Calculated properties

At the hybrid DFT (HSE06) level, KNa₄CuO₂Se (space group P4/mmm) shows a calculated Eg (direct) of 2.960 eV.
According to DFT (LDA), AlBPSb (space group P3m1) (+1% biaxial strain in the (0001) plane) has a calculated Eg (direct) of 1.073 eV.
At the DSH level, SrPtH₂ (space group R3̄m) shows a calculated Eg (direct) of 2.152 eV.
According to TASK, KCuH₂ (space group C2/m) (+3% uniaxial strain along [001]) has a calculated Eg (direct) of 2.620 eV.
At the hybrid DFT (HSE06) level, Zn₅S₂Se₂Te (space group R3m) shows a calculated Eg (direct) of 1.239 eV and a direction-averaged hole mass mh (harmonic mean) of 0.325 m_0.
At the hybrid DFT (HSE06) level, NaC2O2 (space group C2/m) shows a calculated Eg (direct) of 3.813 eV.
At the DFT (PBEsol) level, RbAuS (space group Cmcm) shows a calculated Eg (direct) of 2.060 eV.
At the DFT (PBEsol) level, BaMgBiF (space group P4/nmm) (+1% biaxial strain in the (001) plane) shows a calculated Eg (direct) of 0.974 eV. When unstrained BaMgBiF (LaOAgS-type (1111) tetragonal, P4/nmm) is measured, the band gap is 0.9 eV (powder, diffuse reflectance).